DFT results

Calculations on corundum-type In2O3 (space group R-3c) with HSE yield a formation enthalpy of -1.6 eV atom⁻¹. In the lab, In2O3 (R-3c) shows a formation enthalpy of -925.92 kJ/mol, or -1.9193 eV/atom (α, 298 K).

Calculations on Bi3 O6 Sc1 (space group R-3, No. 148) with r²SCAN yield a formation enthalpy of -1.9 eV atom⁻¹.

Calculations on In2 O7 V2 (space group C2/m, No. 12) with r2SCAN+U yield a density ρ of 5.02 g/cm3 and an E_compound − E_competing phases of 26 meV per atom.

With r2SCAN+rVV10, we obtain for Al1 Ga1 Te3 (space group Cc, No. 9) a net magnetization of 0.0 μ_B/atom.

With r²SCAN, we obtain for P1 Rh1 Zr1 (space group Pnma, No. 62) a density ρ of 8.15 g/cm3, a cohesion energy of 6.23 eV atom⁻¹ and a total DOS at the Fermi energy of 0.077 per eV per atom.

Calculations on Zr2PbC MAX phase with r²SCAN yield a formation enthalpy of -0.8 eV atom⁻¹.

Calculations on Cu2WSe4 (space group I-42m) with AMSET without the carriers' screening of phonons (r2SCAN's bands fitted to HSE06's, with spin-orbit coupling) yield a μe (AMSET, 600 K) of 11 cm2/V·s, an AMSET-calculated power factor (PF) at 600 K, maximised over electron concentration of 14.7 μW/(cm K²), an AMSET-predicted Seebeck coefficient α at 600 K for 10¹⁹ cm⁻³ electron doping of -559 uV/K, a maximum n-type thermoelectric figure of merit at 600 K for an assumed κL of 0.63, an AMSET-calculated n-type mobility at 600 K along the axis with the second-highest mobility of 11 cm2/V·s and a Fröhlich scattering rate for electrons in the pristine material at 600 K of 41.4 per ps.

Calculations on Sc2N (space group Fd-3m) (spin-orbit: if heavy) with phonons alone in r2SCAN, at 300 K yield a r2SCAN electron-phonon resistivity at 300 K, SOC-corrected where applicable of 41.60 μΩ·cm and a r2SCAN electron mean free path at 300 K, including any spin-orbit correction of 4.1 nm.

With r²SCAN, we obtain for C1 Hf1 Zr1 (space group C2/m, No. 12) an elastic shear modulus of 62 GPa and an E of 162 GPa.

With r²SCAN, we obtain for orthorhombic ZnSiN2 (space group Pna21, No. 33) a r2SCAN high-frequency relative permittivity of 4.79.

Calculations on As2 In2 Sr1 (space group P63/mmc, No. 194) with Boltzmann equation in r2SCAN+rVV10 yield a mode-averaged phonon linewidth normalized by frequency at 300 K in r2SCAN with van der Waals corrections of 0.9 %.

With AMSET without the carriers' screening of phonons (r2SCAN's bands fitted to HSE06's, with spin-orbit coupling), we obtain for Ga2 P4 Sr3 (space group C2/c, No. 15) a p-type carrier mobility at 600 K computed with AMSET of 21 cm2/V·s, a (S²σ)_max for hole doping (AMSET, T = 600 K) of 3.7 μW/(cm K²), a p-type Seebeck coefficient S (10¹⁹ cm⁻³, 600 K, AMSET) of 288 uV/K, a p-type zT_max at 600 K for an assumed κ_lat of 0.19, an AMSET hole mobility along the second-best axis at 600 K of 12 cm2/V·s and a polar optical phonon scattering rate of holes in the pure crystal at 600 K of 166.5 per ps.

With r²SCAN, we obtain for Ca1 O3 Sn2 (space group Pnma, No. 62) a density ρ of 4.83 g/cm3, an E_compound − E_competing phases of 98 meV per atom and a cohesion energy of 4.84 eV atom⁻¹.

With linear response in r2SCAN, we obtain for B1 N2 Zr4 (space group C2/m, No. 12) an electron-phonon coupling constant of 0.42.

With r²SCAN, we obtain for a (0001)-oriented Ta6 Zn7 surface (space group R-3m, No. 166) a surface energy γ of 2.2 J m⁻².

Calculations on Be1 Se1 (space group P63/mmc, No. 194) with r²SCAN yield a density ρ of 4.92 g/cm3, an E_compound − E_competing phases of 565 meV per atom and a cohesion energy of 3.54 eV atom⁻¹. Measurements on Be1 Se1 (F-43m) find a cohesive energy of 725 kJ/mol (heats of formation). Measurements on Be1 Se1 (sphalerite, F-43m) find a density of 4.315 g/cm³.

With r²SCAN, we obtain for Ge1 Ni2 Sc1 (space group P63/mmc, No. 194) a theoretical energy gap of 0.0 eV.

Calculations on Cl2 Dy1 I1 (space group C2/m, No. 12) with r2SCAN+rVV10 yield a highest Γ-point phonon frequency without LO–TO splitting of 257 cm^-1, a position of the strongest Raman peak between 120 and 400 cm⁻¹ of 142 cm^-1, a scattering efficiency S of the strongest band at Raman shifts from 120 to 400 cm⁻¹ of 136.9 10⁻⁹ per cm and steradian, a peak area of the strongest Raman mode in the 120–400 cm⁻¹ region normalized to the area of the entire spectrum of 31 % and a Raman efficiency summed over all non-longitudinal modes between 120 and 400 cm⁻¹ of 273.5 10⁻⁹ per cm and steradian.

With r²SCAN, we obtain for Bi16 O25 (space group I-42m, No. 121) a density ρ of 9.10 g/cm3, an E_compound − E_competing phases of 45 meV per atom and a cohesion energy of 3.84 eV atom⁻¹.

With GGA-PBEsol, we obtain for rock-salt LaSe (space group Fm-3m, No. 225) a net magnetization of 0.0 μ_B/atom.

Calculations on Ag2 Ge1 Hg1 Se4 (space group I-4, No. 82) with r²SCAN yield a net magnetization of 0.0 μ_B/atom.

With r²SCAN, we obtain for Ni3 Pd1 Si4 (space group P21/m, No. 11) a Drude plasma frequency calculated with r2SCAN of 5.05 eV, a r2SCAN square-wire resistivity ρ (w = 8 nm, T = 300 K) of 19.3 μΩ·cm, a ρph(77 K) from Ziman's formula with r2SCAN of 1.86 μΩ·cm, a τ_Drude (300 K, r2SCAN) of 13.6 fs, a temperature coefficient of the phonon-limited resistivity at 300 K in r2SCAN of 0.380 % per K and a ratio of the largest to the smallest principal resistivity of 1.33.

With r²SCAN, we obtain for a (0001)-oriented K1 Pb1 Pd2 surface (space group P63/mmc, No. 194) a workfunction of 1.6 eV.

Calculations on K2 S2 Te1 (space group Cmc21, No. 36) with r²SCAN yield a r2SCAN high-frequency relative permittivity of 5.71.

Calculations on ordered HgSn0.5Si0.5As2 (space group I-4, No. 82) with r²SCAN yield a net magnetization of 0.0 μ_B/atom.

Calculations on ZnSnAsP (space group I212121) with Boltzmann equation in r2SCAN+rVV10 yield a wave-like tunneling fraction of the lattice thermal conductivity at 300 K from the Boltzmann transport equation with r2SCAN of 0.38 %, a ratio of maximum to minimum directional lattice thermal conductivity at 300 K from the Boltzmann transport equation with the r2SCAN functional of 1.11, a minimum over directions of the lattice thermal conductivity κl at 300 K from r2SCAN Boltzmann transport of 23.29 W/(m K), a r2SCAN BTE mode-averaged phonon linewidth normalized by frequency at 300 K of 0.88 % and an isotropically averaged lattice contribution to the thermal conductivity at 300 K (vdW-corrected r2SCAN) of 24.5 W/(m K). In experiments on ZnSnAsP (alloy, I-42d), the thermal conductivity is 2.3 W/(m K) (300 K, flash thermal diffusivity).

Calculations on the (10-17) surface of Bi2SnSe4 (space group R3m) with r2SCAN+rVV10 yield a surface energy γ of 0.5 J m⁻².

Calculations on a (0 1 0)-oriented B1 K1 O8 P2 Sr1 surface (space group Cc, No. 9) with r²SCAN yield a surface energy γ of 0.7 J m⁻².

With PBEsol+DMFT at 600 K with no U on the anions, we obtain for FeSb2O4 (space group P42/mbc) a threshold energy hν for an absorption coefficient of 5 per μm (insulator, DMFT) of 2.7 eV, a DMFT absorption coefficient at 633 nm of 1.2 per μm, a reflectivity at 633 nm (DMFT) of 18 %, a theoretical paramagnetic bandgap Eg in the dynamical mean-field theory optics calculation of 1.0 eV and a solar absorptance αs of the 200 nm insulating film (DMFT) of 23 %.

Calculations on the (101) surface of Mg3Hg2Se5 (space group I-4m2) with r2SCAN+rVV10 (remark: may be polar) yield a surface energy γ of 0.6 J m⁻².

With r²SCAN, we obtain for B1 Fe2 Ni1 (space group I-4, No. 82) a K0 of 217 GPa.

With r²SCAN, we obtain for CrB-type ZrSi a density ρ of 5.62 g/cm3, an E_compound − E_competing phases of -103 meV per atom, a cohesion energy of 6.16 eV atom⁻¹ and a total DOS at the Fermi energy of 0.24 per eV per atom. Experimentally, ZrSi (B27 orthorhombic, Pnma) has a density of 5.56 g/cm³.